Computed values

formula; symmetry; system; theory; result; expt.
Ba₂ZrTaO₆; P4/mmm; +2% uniaxial strain along [100], other dimensions held; DFT-PBE; "density of states within about 0.2 eV of the Fermi energy 0.205 states/eV per atom; strain energy 4.826 meV atom⁻¹; σ (uniaxial, tension positive) 5.475 GPa"; -
TaCrN2; P3m1; -; DFT-PBE; ΔH_f -0.6 eV atom⁻¹; -
SnCSi₆; R3m; -; DFT-PBE; bulk elastic modulus 92 GPa; -
tetragonal SrTiO₃; I4/mcm; -; MACE-MPA-0 (machine-learned potential); lowest ω_opt(Γ) (< 0 if imaginary) -125.8 1/cm; -
Au₄C₃; R3̄m; -; RPBE; density of states within about 0.2 eV of the Fermi energy 0.470 states/eV per atom; -
β-SnF₂; -; -; rev-vdW-DF2; cell volume per atom 17 A^3/atom; volume = 18.11 Å³/atom (diffraction)
PbSn2C3; P3m1; -3% uniaxial strain along [0001]; DFT-PBEsol; "strain energy 12.28 meV atom⁻¹; σ (uniaxial, tension positive) -7.649 GPa"; -
In₃Al₄P₃As₄; R3m; at 4.5 GPa; DFT (r2SCAN); computed smallest valence-to-conduction band gap at the same k-point 1.645 eV; -
InGaO₃ II; -; at 6 GPa; PET-OMat-S (machine-learned potential); cell volume per atom 12 A^3/atom; InGaO3 (P63/mmc) at ambient pressure: volume = 11.42 Å³/atom (diffraction)
Na₂Li₂AsBr; R3m; -; PET-MAD-S 1.6 (machine-learned potential); cell volume per atom 25 A^3/atom; -
AlB5N6; P-62m; at 1 GPa; GFN1-xTB (tight binding); cell volume per atom 10 A^3/atom; -
CoNi₂Cl₆; -; freestanding sheet; DFT-PBEsol; E_vac − E_CBM 5.9 eV; -